First-principles data

CdI2-type PtSe2, uniaxially strained by -2% along [0001] by PBE+D3(BJ) => mean transverse strain 0.355 %
wurtzite ZnTe (space group P63mc), -2% uniaxial strain along [0001] by DFT-PBEsol => calculated band gap 1.3 eV [measured: ZnTe (P63mc): band gap 2.3 eV (nanostructure, micro-photoluminescence of single nanowires at room temperature)]
Pt2Pb7Sn (space group Cm, no. 8), biaxially strained by +1% in the (001) plane by DFT-PBEsol => energy relative to the unstrained cell 1.624 meV/atom, mean in-plane stress, positive in tension 0.936 GPa
Mg3Zn3S5Se (space group P3m1) by DFT-PBEsol => mean electron mass 0.19 electron masses
vacancy-ordered double perovskite Cs2TeCl6, biaxially strained by +2% in the (001) plane by DFT (r2SCAN) => volume 34 Å³ per atom [measured: unstrained Cs2TeCl6 (Fm-3m): volume 31.69 Å³/atom (diffraction)]
MgZn2O3 (space group P3m1, no. 156) by PET-OMat-S (machine-learned potential) => volume 12 Å³ per atom
MgZn2S3 (space group Imm2, no. 44) by DFT (LDA) => lowest optical phonon at the zone centre (negative if imaginary) 85.63 cm⁻¹, mean electronic relative permittivity 5.383, long-wavelength refractive index (mean over directions) 2.320
VS2, sheet, +1% equibiaxial in-plane strain by hybrid DFT (HSE06) => net moment 0.3 μB per atom
Ti4CN3 (space group P4/mmm), +1% uniaxial strain along [001] by GFN1-xTB (tight binding) => volume 9 Å³ per atom
Mg2ZrO4 (space group Imma), +3% uniaxial strain along [010] by DFT-PBE => mean electron mass 1.35 electron masses
CdMgGe2O6 (space group R3) by HSE06@PBE => calculated band gap 3.9 eV
Si2CGe (space group P3m1, no. 156), biaxially strained by +1% in the (0001) plane by PET-OMAD-S (machine-learned potential) => energy relative to the unstrained cell 1.599 meV/atom, mean in-plane stress, positive in tension 1.701 GPa
LaScO3 (space group P3m1, no. 156) by DFT (LDA) => volume 13 Å³ per atom [measured: LaScO3 (Pnma): volume 13.31 Å³/atom (diffraction)]
Li (space group Fm-3m, no. 225) by PW91 => volume 20 Å³ per atom [measured: volume 21.35 Å³/atom (diffraction)]
HfZrO4 (space group Pc), -0.5% biaxial strain in the (010) plane by DFT-PBEsol (remark: without LO-TO splitting) => top optical phonon 745 cm⁻¹
Cd3Hg3S4Se2 (space group Cm, no. 8), uniaxially strained by -0.8% along [100] by DFT-PBEsol => volume 26 Å³ per atom
B20 RuSi by DFT-PBEsol => shear modulus (Hill average) 109.0 GPa, Young's modulus (Hill average) 282.3 GPa, elastic constant C11 327.5 GPa, elastic constant C12 179.7 GPa, elastic constant C44 141.4 GPa
Eu2Ni2In (space group P4/mbm) by PBE+U => largest spin moment on one atom 6.730 μB
CuBiO2 (space group Immm, no. 71) by DFT (r2SCAN) => mean electron mass 0.38 electron masses
corundum-type Ti2O3, biaxially strained by +2% in the (0001) plane by DFT-PBEsol => lattice constant a 5.145 Å, lattice constant c 13.60 Å, density 4.594 g/cm³, mean distance to the nearest neighbour 2.017 Å, shortest distance from O to its first shell of neighbours 2.017 Å, longest distance from O to its first shell of neighbours 2.068 Å [measured: unstrained Ti2O3 (corundum, R-3c): a = 5.149, c = 13.642 Å (298 K); unstrained Ti2O3 (hexagonal, R-3c): density 4.6 g/cm³ (theoretical density)]
beta-cristobalite SiO2 (space group Fd-3m, no. 227), uniaxially strained by +2.4% along [001], zero transverse strain by r2SCAN+rVV10 => calculated band gap 5.7 eV [measured: unstrained SiO2 (phase not stated): band gap 9.0 eV (300 K)]
VMoSi4 (space group Cmmm, no. 65) by DFT-PBE => volume 13 Å³ per atom
ordered In0.5Al0.5As0.25Sb0.75 (space group Pmm2, no. 25), biaxially strained by -1.6% in the (100) plane by DFT-PBE => calculated band gap 0.5 eV
TaZrTi2Si4 (space group Pm, no. 6) by DFT-PBEsol => mean distance from the Ta site to its 7 nearest neighbours 2.649 Å